DFT results

When Sc2AlN (space group P63/mmc) is calculated with r2SCAN+rVV10, the net spin moment is 0.00 μ_B/atom.

We ran PBEsol on TlBa2TeO6 (space group Fm-3m) and found that its volume per atom is 15.5 Å^3/atom.

We ran r2SCAN on NaAgY2S4 (space group Imma) and found that its volume per atom is 22.0 Å^3/atom.

We ran r2SCAN+rVV10 on BaSrO2 (space group R-3m) and found that its net spin moment is 0.00 μ_B/atom.

We ran r2SCAN on GaPO4 (space group I-4) and found that its E_f is -2.31 eV atom⁻¹. In experiments on GaPO4 (trigonal, P3121), the formation enthalpy is -1413 kJ/mol.

When BaThTe2 (space group P63/mmc) is calculated with r2SCAN, the net spin moment is 0.00 μ_B/atom.

When SrTl3 (space group P63/mmc) is calculated with r2SCAN, from the optical spectrum, the plasma frequency of the conduction electrons is 5.01 eV.

When BiTeO3F (space group P21) is calculated with r2SCAN+rVV10, the net spin moment is 0.00 μ_B/atom.

We ran r2SCAN on rhombohedral LaGaO3 (space group R-3c) (temperature: 300) and found that its lattice contribution to the thermal conductivity at 300 K, maximized over direction (Boltzmann equation, r2SCAN functional) is 4.06 W m-1 K-1, its κ_lat along the lowest-conductivity axis (T = 300 K, BTE, r²SCAN) is 3.17 W m-1 K-1, its anisotropy factor κ_lat(max)/κ_lat(min) at T = 300 K from the BTE with the r2SCAN meta-GGA is 1.28, its κL (avg., isotopically pure, 300 K, r2SCAN-BTE) is 3.47 W m-1 K-1, its average phonon linewidth-to-frequency ratio at 300 K from the Boltzmann transport equation with r2SCAN is 3.7 % and its proportion of κL due to wave-like phonon tunnelling at 300 K (Boltzmann equation, r2SCAN) is 15 %.

We ran r2SCAN on Ti2NbN3 (space group P63/mmc) and found that its net spin moment is 0.00 μ_B/atom.

We ran r2SCAN on Na2ZnSnS4 (space group I-4) and found that its net spin moment is 0.00 μ_B/atom.

When LiMg2Pd5B2 (space group P4/mbm) is calculated with r2SCAN, the density is 7.68 g/cm3, the energy relative to the most stable decomposition products is 102 meV atom⁻¹, the cohesive energy per atom is 4.23 eV atom⁻¹ and the Fermi-level density of states is 0.28 per eV per atom.

We ran PBEsol on YThSe2 (space group R-3m) (wavelength: 633, thickness: 10) and found that its CIELAB chroma is 15, its solar absorptance of a flat surface is 37 %, its daylight transmission through a film of thickness 10 nm is 56 % and its photon-energy span of the hyperbolic band is 0.00 eV.

We ran r2SCAN+rVV10 on BiOI (space group Pnma) and found that its lowest zone-center optical phonon frequency is 30 cm^-1 and its maximum zone-center phonon frequency with LO-TO splitting is 550 cm^-1.

When RbSmSe2 (space group R-3m) (carriers: both) is calculated with a model fitted to full electron-phonon transport (PBEsol, on bands fitted to HSE06's), the optimal orientation-averaged n-type S²σ from a model fitted to full e-ph matrix elements is 8.8 μW/(cm K²) and the optimal orientation-averaged p-type S²σ from a model fitted to full e-ph matrix elements is 5.2 μW/(cm K²).

We ran r2SCAN on PbF2 (space group P-62m) and found that its volume per atom is 15.5 Å^3/atom. As measured, PbF2 (Fm-3m) has a volume of 17.38 Å³/atom (diffraction).